First-principles data

At the r²SCAN+D3(BJ) level, 2H-TaS₂ (uniaxial strain ε = +3% along [11̄00]) (remark: without LO-TO splitting) shows a highest zone-center phonon of 404 cm-1. In the lab, unstrained TaS2 (2H, P63/mmc) shows a highest zone-centre phonon of 404 cm⁻¹ (single crystal, 300 K, Raman spectroscopy).

At the PBEsol level, ZrCa₆Se₈ (Fm3̄m) (-1.5% (001) biaxial strain) (remark: without LO-TO splitting) shows a highest zone-center phonon of 269 cm-1.

According to PBEsol, V₂TiSiC₄ (P3m1) (lattice parameters set to TiMo₂SiC₄ values) (remark: without LO-TO splitting) has a highest zone-center phonon of 652 cm-1.

At the PBEsol level, Al₂Ga₃N₃P₂ (R3m) (lattice parameters set to Ga₃Al₂N₃As₂ values) (remark: without LO-TO splitting) shows a highest zone-center phonon of 657 cm-1.

According to PET-OMat-S (machine-learned potential), Zn₂PtBaGe (I4mm) (remark: without LO-TO splitting) has a highest zone-center phonon of 173 cm-1.

At the r2SCAN level, Ga₂Na₂O₂SSe (Pm) (+2% biaxial strain in (001), no Poisson relaxation) (remark: without LO-TO splitting) shows a highest zone-center phonon of 694 cm-1.

According to HSE06, ZrCuIn (F-43m) (on the lattice of ZrAuIn) (remark: without LO-TO splitting) has a highest zone-center phonon of 174 cm-1.

According to BEEF-vdW, cooperite (PtS) (-1.5% axial strain along [100] at fixed cross-section) (remark: without LO-TO splitting) has a highest zone-center phonon of 447 cm-1.

At the PET-OMat-S (machine-learned potential) level, rock-salt InAs (Fm-3m) (remark: without LO-TO splitting) shows a highest zone-center phonon of 94 cm-1. Experimentally, InAs (F-43m) has a highest zone-centre phonon of 221.8 cm⁻¹ (polycrystal, 295 K, micro-Raman).

At the r2SCAN level, NiCu2In4 (R-3m) (+3% biaxial strain in the (0001) plane, other dimensions held) (remark: without LO-TO splitting) shows a highest zone-center phonon of 224 cm-1.

At the LDA level, AgHg2InS4 (I-42m) (+3% uniaxial strain along [001]) (remark: without LO-TO splitting) shows a highest zone-center phonon of 314 cm-1.

According to HSE06, γ′-AlPt₃ (remark: without LO-TO splitting) has a highest zone-center phonon of 217 cm-1.

According to PBEsol, Al₂Ga₂InP₅ (I4̄m2) (lattice parameters set to InGa₂Al₂As₅ values) (remark: without LO-TO splitting) has a highest zone-center phonon of 396 cm-1.

At the optB88-vdW level, WS2 (R-3m) (remark: without LO-TO splitting) shows a highest zone-center phonon of 369 cm-1. When WS2 (P63/mmc) is measured, the highest zone-centre phonon is 438 cm⁻¹ (at 300 K, by infrared reflectance, on a pressed pellet).

At the PBEsol level, MgZrIrRh (F-43m) (on the lattice of MgTiIrRh) (remark: without LO-TO splitting) shows a highest zone-center phonon of 357 cm-1.

According to PBEsol, LiYSe2 (P-3m1) (remark: without LO-TO splitting) has a highest zone-center phonon of 343 cm-1.